{"formula": "RuAl7", "sg": "Fmmm", "xc": "GGA-PBEsol", "atomic volume [A^3/atom]": 15.0}
{"formula": "In2PdNi", "sg": "P4/mmm", "xc": "PET-OMat-S (machine-learned potential)", "atomic volume [A^3/atom]": 17.0}
{"formula": "CaCuRuGe2", "sg": "I-4m2", "xc": "r2SCAN+rVV10", "atomic volume [A^3/atom]": 17.4}
{"formula": "SrMgSe2", "sg": "R3m", "xc": "DFT-LDA", "atomic volume [A^3/atom]": 24.2}
{"formula": "ZnGeP2", "sg": "P-4m2", "case": "+1% biaxial strain in the (001) plane", "xc": "r²SCAN", "atomic volume [A^3/atom]": 20.1, "experiment": "unstrained ZnGeP2 (I-42d): volume = 20.05 Å³/atom (diffraction)"}
{"formula": "Ir2CuAl", "sg": "Fm-3m", "xc": "HSEsol", "atomic volume [A^3/atom]": 12.9}
{"formula": "Pb2TiSe2S2", "sg": "Fmm2", "xc": "GGA-PBEsol", "atomic volume [A^3/atom]": 29.3}
{"formula": "Cd2Mg2S3Se", "sg": "Pmm2", "xc": "optPBE-vdW", "atomic volume [A^3/atom]": 25.5}
{"formula": "LaBi2O4Cl", "sg": "P4/mmm", "xc": "PBEsol+D3(BJ)+U", "atomic volume [A^3/atom]": 16.8}
{"formula": "CsKS2", "sg": "Imm2", "xc": "SevenNet-0 (machine-learned potential)", "atomic volume [A^3/atom]": 40.5}
{"formula": "MgPbSeS", "sg": "P1", "xc": "GGA-PBEsol", "remark": "doubtful: it relaxed to a cell whose proportions differ from the given one's by over 8%", "atomic volume [A^3/atom]": 24.9}
{"formula": "MgLaAu2Zn2", "sg": "P-3m1", "xc": "DFT-LDA", "atomic volume [A^3/atom]": 19.3}
{"formula": "Zr2Al", "sg": "I4/mcm", "case": "+3% [100] uniaxial strain", "xc": "HSE", "atomic volume [A^3/atom]": 21.2}
{"formula": "Ni8AgAu", "sg": "P2/m", "xc": "r²SCAN", "atomic volume [A^3/atom]": 12.1}
{"formula": "NiAuTe", "sg": "F-43m", "xc": "GGA-PBEsol", "atomic volume [A^3/atom]": 18.5}
{"formula": "W5TiAl2", "sg": "P-4m2", "xc": "r²SCAN", "atomic volume [A^3/atom]": 15.4}
{"formula": "NbIr", "sg": "P4/mmm", "xc": "PBEsol+SOC", "atomic volume [A^3/atom]": 15.6, "experiment": "volume = 15.67 Å³/atom (diffraction)"}
{"formula": "CsCl-type iron monoaluminide", "xc": "HSE", "atomic volume [A^3/atom]": 11.4, "experiment": "volume = 12.32 Å³/atom (diffraction)"}
{"formula": "Mg7Sn", "sg": "Fm-3m", "xc": "r2SCAN+D3(BJ)+SOC", "atomic volume [A^3/atom]": 22.0}
{"formula": "Y3Ag2Al", "sg": "P4/mmm", "xc": "GGA-PBEsol", "atomic volume [A^3/atom]": 22.9}
{"formula": "2H delafossite copper aluminum oxide", "xc": "r²SCAN", "atomic volume [A^3/atom]": 9.9, "experiment": "volume = 9.99 Å³/atom (diffraction)"}
{"formula": "Mg2Hg4Se5S", "sg": "Cm", "xc": "SevenNet-l3i5 (machine-learned potential)", "atomic volume [A^3/atom]": 28.9}
{"formula": "Na2AcLuS4", "sg": "P2/m", "xc": "rMS-RPBEl", "atomic volume [A^3/atom]": 25.5}
{"formula": "Sn2GeSi", "sg": "R3m", "xc": "r2SCAN+rVV10", "atomic volume [A^3/atom]": 27.8}
{"formula": "GaAl3SbAs3", "sg": "R3m", "case": "-1.2% [1-100] uniaxial strain", "xc": "GGA-PBEsol", "atomic volume [A^3/atom]": 24.1}
{"formula": "SrMgScPt2", "sg": "F222", "xc": "GGA-PBEsol", "atomic volume [A^3/atom]": 21.9}
{"formula": "Sr4ZnCd", "sg": "Cmmm", "xc": "vdW-DF-C09", "atomic volume [A^3/atom]": 34.6}
{"formula": "La2PtSe", "sg": "R-3m", "xc": "PET-OMat-S (machine-learned potential)", "atomic volume [A^3/atom]": 28.8}
{"formula": "LaPdZnPb2", "sg": "I-4m2", "xc": "r²SCAN", "atomic volume [A^3/atom]": 24.8}
{"formula": "wurtzite cadmium oxide", "xc": "TPSS", "atomic volume [A^3/atom]": 16.8, "experiment": "CdO (Fm-3m): volume = 12.95 Å³/atom (diffraction)"}
{"formula": "PbHg4S3Se2", "sg": "C2/m", "xc": "r²SCAN", "atomic volume [A^3/atom]": 23.1}
{"formula": "Ga4AsBi3", "sg": "I-42m", "xc": "r²SCAN", "atomic volume [A^3/atom]": 29.4}